Simulation summary

According to r2SCAN, SrCu2O4 (I4_1/a) (at 300 K) has a third-order anharmonic force in classically sampled thermal configurations as a percent of the harmonic force of 16, a percentage contribution of four-phonon processes to the scattering of heat-carrying phonons of 4 and an off-diagonal contribution to lattice thermal conductivity in percent of 2.

According to r2SCAN, ScCoB4 (Pbam) (remark: without LO-TO splitting) has a highest optical phonon frequency at Γ of 997 cm-1.

At the r²SCAN+rVV10 and HSE06 level, RbGdS2 (R-3m) shows a highest polar longitudinal optical phonon frequency of 293 cm-1.

According to PBEsol+U, CsAgF3 (I4/mcm) has a highest polar longitudinal optical phonon frequency of 459 cm-1.

At the r²SCAN+rVV10 level, ordered GaTe0.25Se0.75 (P6_3mc) shows a vibrational free energy at 50 K of 28 meV per atom, a vibrational free energy at 100 K of 23 meV per atom, a vibrational free energy at 200 K of 0.0 meV per atom, a vibrational free energy at 298 K of -33 meV per atom, a vibrational free energy at 600 K of -178 meV per atom and a vibrational free energy at 1000 K of -430 meV per atom.

According to r²SCAN with spin–orbit coupling, conduction electrons in elpasolite Cs2NaScF6 (remark: The electrons are so heavy that they may hop rather than move in bands, which the calculation assumes) has a Seebeck coefficient at 900 K and a carrier concentration of 1e+18 cm⁻³ of -895 μV K⁻¹, a Seebeck coefficient at 900 K and a carrier concentration of 1e+19 cm⁻³ of -696 μV K⁻¹, a Seebeck coefficient at 900 K and a carrier concentration of 1e+20 cm⁻³ of -498 μV K⁻¹ and a Seebeck coefficient at 900 K and a carrier concentration of 1e+21 cm⁻³ of -297 μV K⁻¹.

According to r2SCAN, BaMgPF (P4/nmm) has an E_f of -2.3 eV atom⁻¹.

According to r2SCAN, Gd4Hf3O12 (P-1) (at 600 K) has a lattice contribution to the thermal conductivity parallel to a of 3.5 W/m-K, a lattice contribution to the b-axis thermal conductivity of 3.9 W/m-K and a lattice part of the thermal conductivity along c of 3.0 W/m-K.

According to HSE06 with spin–orbit coupling, free holes in AgZnF3 (R-3c) (remark: The holes are so heavy that they may hop rather than move in bands, which the calculation assumes) has a Seebeck coefficient at 900 K and a carrier concentration of 1e+18 cm⁻³ of 948 μV K⁻¹, a Seebeck coefficient at 900 K and a carrier concentration of 1e+19 cm⁻³ of 750 μV K⁻¹, a Seebeck coefficient at 900 K and a carrier concentration of 1e+20 cm⁻³ of 551 μV K⁻¹ and a Seebeck coefficient at 900 K and a carrier concentration of 1e+21 cm⁻³ of 352 μV K⁻¹.

According to r²SCAN+rVV10, ordered Hg0.25Cd0.75S (P-43m) (at 300 K) has a 50% thermal conductivity accumulation frequency of 48 cm-1 and a 90% thermal conductivity accumulation frequency of 115 cm-1.

According to r²SCAN+rVV10, YInSe3 (P3m1) (at 300 K) has a lattice thermal conductivity along the a axis within a single 100 nm grain of 5.2 W/m-K, a κ_L ∥ b (within one 100 nm grain) of 5.2 W/m-K and a lattice thermal conductivity along the c axis within a single 100 nm grain of 0.70 W/m-K.

According to r2SCAN, the 2p core orbital of copper in stannite copper manganese tin sulfide (I-42m) (reference: copper, in space group 225) has an electron binding energy with the valence band edge E_v taken as zero of 932.18 eV, a shift in binding energy of -0.52 eV, an initial-state CLS of -1.35 eV and a final-state part of the XPS binding energy shift of 0.83 eV.

At the r²SCAN+rVV10 level, BaSrNI (R-3m) shows an upper limit of the phonon spectrum of 410 cm-1, a phonon band centre of 138 cm-1, a first-moment Debye temperature of 264 K, a max. phononic bandgap width of 11 cm-1, an energy of zero-point lattice vibrations of 25.6 meV per atom and a mass-specific isochoric heat capacity at 298 K of 0.260 kJ/(kg K).

According to r²SCAN with spin–orbit coupling, conduction electrons in Ba2YInO5 (Cmc2_1) has a maximum power factor per unit relaxation time (PF/τ) at room temperature of 2.6 ×10¹⁰ W/(m K² s), a maximum power factor per unit relaxation time (PF/τ) at 600 K of 7.3 ×10¹⁰ W/(m K² s) and a maximum power factor per unit relaxation time (PF/τ) at 900 K of 13 ×10¹⁰ W/(m K² s).

At the r²SCAN with spin–orbit coupling level, chalcostibite copper antimony disulfide (remark: The undoped crystal's own electrons and holes change the coefficient by 10 μV/K or more up to 10¹⁹ per cm³ at 900 K, and the second set's often at heavier doping and lower temperature too. Those values, of which some even have their sign reversed, hang on the gap, and on giving electrons and holes the same relaxation time. r2SCAN usually makes a gap too narrow. HSE06 gives these bands a gap of 1.60 eV) shows an intrinsic a-axis conductivity per unit relaxation time (σ_a/τ) at T = 600 K of 0.0014 ×10¹⁸ per Ω m s, an intrinsic a-axis conductivity per unit relaxation time (σ_a/τ) at T = 900 K of 0.062 ×10¹⁸ per Ω m s, an undoped electrical conductivity over relaxation time along the b axis at 600 K of 0.0021 ×10¹⁸ per Ω m s, an undoped electrical conductivity over relaxation time along the b axis at 900 K of 0.096 ×10¹⁸ per Ω m s, a conductivity-to-relaxation-time ratio (undoped, c direction, 600 K) of 0.00056 ×10¹⁸ per Ω m s and a conductivity-to-relaxation-time ratio (undoped, c direction, 900 K) of 0.021 ×10¹⁸ per Ω m s.

According to r2SCAN, La3Sc5O12 (Ia-3d) has a Fröhlich α (electrons) of 2.69, an e⁻ polaron binding energy of 183 meV, a polaronic electron mass of 1.7 m_0, a hole polaron coupling constant (Froehlich alpha) of 3.97, a hole polaron binding energy of 275 meV and a polaron mass for holes of 5.2 m_0.

At the r2SCAN level, Zn4In2O7 (P6_3/mmc) shows a Raman shift of the strongest line of 509 cm-1, an integrated intensity of the strongest Raman line as a percentage of the total of 62, a scattering efficiency of the strongest Raman line of 910 ×10⁻⁹ per cm per sr, a Raman scattering efficiency dS/dΩ summed over all modes of 1500 ×10⁻⁹ per cm per sr and a directionally averaged high-frequency permittivity of 4.46.

At the r²SCAN+U level, Ce2Zr2O7 (Fd-3m) shows a total magnetic moment per atom of 0.2 μB per atom.

At the r2SCAN level, ZnAlAsS (R3m) shows a Fröhlich α (electrons) of 0.383, an e⁻ polaron binding energy of 16 meV, a polaronic electron mass of 0.21 m_0, a hole polaron coupling constant (Froehlich alpha) of 0.633, a hole polaron binding energy of 26 meV and a polaron mass for holes of 0.61 m_0.

According to r2SCAN, CuNbO3 (P2_1/c) has a one-dimensional rms displacement of Cu atoms at 298 K of 0.117 angstrom, a one-dimensional rms displacement of Nb atoms at 298 K of 0.069 angstrom and a one-dimensional rms displacement of O atoms at 298 K of 0.087 angstrom.

According to r²SCAN with spin–orbit coupling, electrons in alpha-ZnP2O6 (C2/c) has a Seebeck coefficient at 900 K and a carrier concentration of 1e+18 cm⁻³ of -541 μV K⁻¹, a Seebeck coefficient at 900 K and a carrier concentration of 1e+19 cm⁻³ of -344 μV K⁻¹ and a Seebeck coefficient at 900 K and a carrier concentration of 1e+20 cm⁻³ of -161 μV K⁻¹.

According to r2SCAN, BaTi4O9 (Pmmn) (remark: without LO-TO splitting) has a highest optical phonon frequency at Γ of 882 cm-1. Experiment gives it a highest zone-centre phonon of 847 cm⁻¹ (polycrystal, 295 K, Raman).

At the r²SCAN+rVV10 and r²SCAN level, Sr2ZnSb2 (Cmc2_1) shows an effective LO phonon energy ħω_LO of 20 meV.

At the r2SCAN level, Y3CuGeSe7 (P6_3) shows a one-dimensional rms displacement of Y atoms at 0 K of 0.043 angstrom, a one-dimensional rms displacement of Cu atoms at 0 K of 0.053 angstrom, a one-dimensional rms displacement of Ge atoms at 0 K of 0.040 angstrom and a one-dimensional rms displacement of Se atoms at 0 K of 0.043 angstrom.

According to r2SCAN, MgZn2P2 (P-3m1) has a vibrational free energy at 50 K of 36 meV per atom, a vibrational free energy at 100 K of 32 meV per atom, a vibrational free energy at 200 K of 16 meV per atom, a vibrational free energy at 298 K of -11 meV per atom, a vibrational free energy at 600 K of -136 meV per atom and a vibrational free energy at 1000 K of -361 meV per atom.

At the r2SCAN level, YRuSi (Pnma) shows an average self-force constant of Y of 128 N/m, an average self-force constant of Ru of 148 N/m and an average self-force constant of Si of 145 N/m.

At the r2SCAN level, LuCuS2 (P3m1) (remark: signs depend on the cell's orientation) shows a piezoelectric coefficient d15 of -6.7 pC/N, a piezoelectric coefficient d22 of 2.4 pC/N, a piezoelectric coefficient d31 of -0.4 pC/N and a piezoelectric coefficient d33 of -0.4 pC/N.

At the r2SCAN level, MnIn4SnS8 (R3m) shows a mean vibrational wavenumber of the Mn sublattice of 145 cm-1, a mean vibrational wavenumber of the In sublattice of 110 cm-1, a mean vibrational wavenumber of the Sn sublattice of 109 cm-1 and a mean vibrational wavenumber of the S sublattice of 223 cm-1.

According to r²SCAN and r²SCAN+rVV10, ordered Cd0.875Zn0.125Te (F-43m) has a static ε_r of 10.

According to r2SCAN, RbSbBrF3 (P-1) has a distance to the convex hull of 0.0 meV per atom, a cohesive energy (E_coh) of 3.58 eV atom⁻¹, a crystallographic density D_x of 4.23 g/cm^3 and a formation energy per atom including spin-orbit coupling of -2.359 eV atom⁻¹. In the lab, RbSbBrF3 (P-1) shows a density of 4.23 g/cm³ (triclinic, single crystal, measured density).

At the PBEsol with spin–orbit coupling level, L12 ScPt3 shows a total e–ph coupling constant of 0.30, a relative contribution of the three lowest phonon branches to λ of 41 %, a SC transition temperature (Tc) of 0.00 K, a T_c^aniso of 0.00 K, a γ (with electron-phonon mass enhancement) of 9.1 mJ/(K² mol of formula units) and an electronic density of states N(E_F) for both spin directions of 0.75 per eV per atom.

At the HSE06 level, tricobalt tellurate (R3) shows a high-frequency dielectric constant ε_∞ of 4.29, an index of refraction of 2.07, a linear birefringence of 0.052, a R (below E_g) of 0.122 and an α_e of 13.5 Å³ per formula unit.